First-principles data

We ran LDA on SnPtS2Se2 (P2/m) (remark: without LO-TO splitting) and found that its top optical phonon is 310 cm⁻¹.
When the (0001) surface of AuAg3 intermetallic (P6_3/mmc) (t_film = 7.2 Å) is calculated with EAM (force field), the surface energy is 0.94 J/m².
When an isolated sheet of MnSnCl6 (manganese tin chloride) (R3) (1 ML) is calculated with rev-vdW-DF2, the electron affinity is 5.40 eV.
When Co3NiSi8 (cobalt nickel silicide) (Pm-3m) is calculated with revPBE, the density of states within about 0.4 eV of the Fermi level is 0.268 states/eV per atom.
We ran r2SCAN on Al substituting for Si in YScSi2O7 (C2) (1 in 6) and found that its lattice constant a is 6.660 Å, its lattice constant b is 8.793 Å, its lattice constant c is 4.741 Å, its mean distance from the doped site to its 4 nearest neighbours is 1.746 Å and its change in volume per atom is 1.658 %.
When Pt2Pd2GeSi (Cm) is calculated with LDA, the density of states within about 0.4 eV of the Fermi level is 0.301 states/eV per atom.
We ran PBEsol on neutral oxygen at an interstitial site in In5Sn intermetallic (R32) (24-atom supercell at +2% (0001) epitaxial strain) and found that its density of states within about 0.4 eV of the Fermi level is 0.478 states/eV per atom.
We ran r2SCAN on Cs2SiCl2F4 (I4/mmm) and found that its mean electron mass is 0.51 electron masses.
We ran PBE on the (1 0 0) surface of Pd2InSb (palladium indium antimonide) (Pmn2_1) (t_film = 3.9 Å) and found that its density of states within about 0.2 eV of the Fermi level is 0.689 states/eV per atom.
When a sheet of WMoS2Te2 is calculated with r2SCAN (remark: doubtful), the ionization potential is 5.92 eV.
When tetragonal tungsten disilicide(0 0 1) (I4/mmm) (t_film = 11.7 Å) is calculated with PBE, the work function is 4.49 eV. When WSi2 (I4/mmm) is measured, the work function is 4.7 eV (approximate mid-value of reported values).
We ran PBE on titanium arsenide (P6_3/mmc) and found that its lattice constant a is 3.651 Å and its lattice constant c is 12.10 Å. Experiment gives it a = 3.64, c = 12.05 Å (B_i).
We ran PBE on a neutral tin vacancy (site 1 of 4) in Pb2Sn4S3Se3 (Pm) (24-atom supercell, elemental reference states) and found that its defect formation energy is 1.11 eV.
When ordered Ge0.125Si0.875 (R3m) (+1% biaxial strain in the (0001) plane ({111} of the parent cubic lattice)) is calculated with LDA, the lattice constant a is 3.884 Å and the lattice constant c is 37.44 Å.
We ran PBE on the (1 0 0) surface of CoNiSi4 (cobalt nickel silicide) (C2/m) (t_film = 6.2 Å) and found that its work function is 4.98 eV.
We ran PBEsol on NbNiAl2 (I-4m2) and found that its density of states within about 0.2 eV of the Fermi level is 0.872 states/eV per atom and its mean Fermi velocity is 2.959 10⁵ m/s.
When the (1 0 0) surface of KCoMnAs2 (potassium cobalt manganese arsenide) (I-4m2) (t_film = 7.6 Å) is calculated with PBEsol, the density of states within about 0.2 eV of the Fermi level is 0.392 states/eV per atom, the spin polarisation near the Fermi level is 8.01 % and the largest spin moment on one atom is 2.992 μB.
We ran PBE on Hg3SSeTe(11-20) (P3m1) (t_film = 4.5 Å) and found that its ionization potential is 5.36 eV.
We ran r2SCAN on Ba substituting for Pb in tetragonal PbTiO3 (P4mm) (1 in 6) (remark: doubtful: it includes the strain energy of another functional's geometry) and found that its substitution energy is -4.23 eV.
When Na2CrO4 (Cmcm) is calculated with PET-MAD-S 1.6 (machine-learned potential), the volume is 13.5 Å³ per atom. Experimentally, it has a volume of 13.84 Å³/atom (diffraction).
We ran MACE-MPA-0 (machine-learned potential) on neutral interstitial scandium in scandium monotelluride (P6_3/mmc) (32-atom supercell, Te-rich conditions) and found that its defect formation energy is 4.20 eV.
We ran PBEsol on a neutral vanadium vacancy in InVC2 (indium vanadium carbide) (R3m) (calculated in a cell of 28 atoms) and found that its calculated widest gap near the Fermi level is 0.638 eV and its calculated gap between filled and empty levels is 0.000 eV.
We ran r²SCAN+D3(BJ) on an isolated sheet of manganese disulfide (P-1) (2L) and found that its calculated smallest direct gap is 0.601 eV.
When a neutral tin vacancy in ordered Sn0.25Ge0.75 (P6_3mc) (32-atom supercell, Sn-rich conditions) is calculated with MACE-MPA-0 (machine-learned potential), the defect formation energy is 1.71 eV.